DFT results

Mg₂Sb₂S₄BrCl in Cm | SCAN | ΔE_f: -1.10 eV per atom
Cs₂RbIrH₆ in Fm-3m | BEEF-vdW | average electron effective mass: 0.71 mₑ
Ag₂CdSnS₄ in Pm | GAM | minimum optical phonon frequency ω_min at the Γ point (imaginary modes negative): 30.63 cm⁻¹
PbZn3Te4 in R3m | PBE0-1/3 | computed E_gap: 2.23 eV
Ti₃Zn₆Si₂Ge in C2/m | PET-MAD-S 1.6 (machine-learned potential) | bulk modulus K: 108 GPa
Ge₉Si in R3m | DFT-LDA | computed E_gap: 0.41 eV
M'-gadolinium tantalate, +1% biaxial strain in the (001) plane | PET-OMat-S (machine-learned potential) (remark: without LO-TO splitting) | ω_max(Γ): 771 cm⁻¹
Sr2Nb2O7 in C2/m | GGA-PBEsol | average volume per atom: 17.6 A^3/atom; vs lab value: Sr2Nb2O7 (Cmc21): volume = 13.58 Å³/atom (diffraction)
arsenic triselenide (As₂Se₃) in P-3m1, +2.4% biaxial strain in the (0001) plane | optB86b-vdW | minimum optical phonon frequency ω_min at the Γ point (imaginary modes negative): 47.11 cm⁻¹
Cd₃Mg₂S₄Te in R3m | HISS+SOC | computed lowest direct band-gap energy E_dir: 1.483 eV
B2 CoGa in Pm-3m, +3% biaxial strain in the (111) plane, other dimensions held | GGA-PBEsol (remark: without LO-TO splitting) | ω_max(Γ): 237 cm⁻¹
ScIn₂N₃ in P3m1, +2% biaxial strain in the (0001) plane | GGA-PBEsol | average volume per atom: 15.4 A^3/atom
chalcopyrite ZnSnP2 in I-42d, +0.8% uniaxial strain along [001] | DFT-LDA | minimum optical phonon frequency ω_min at the Γ point (imaginary modes negative): 83.39 cm⁻¹
RuAsTe in P2₁/c | PET-OMat-S+D3(BJ) (machine-learned potential) | average volume per atom: 19.5 A^3/atom
NaAlS₂ in I-42d | GGA-PBEsol (remark: without LO-TO splitting) | ω_max(Γ): 448 cm⁻¹
Fe₅NiGa₂ in I4/mmm, -3% biaxial strain in the (100) plane | GGA-PBEsol | magnetic moment per atom: 1.41 μ_B/atom